BaZn(CN2)2 (Pbca): theory against experiment

Volume: calculated: r2SCAN+rVV10 14.93 Å³/atom; DFT (r2SCAN) 15.29 Å³/atom | experiment: 15.29 Å³/atom (293 K, diffraction); 15.48 Å³/atom (293 K, diffraction)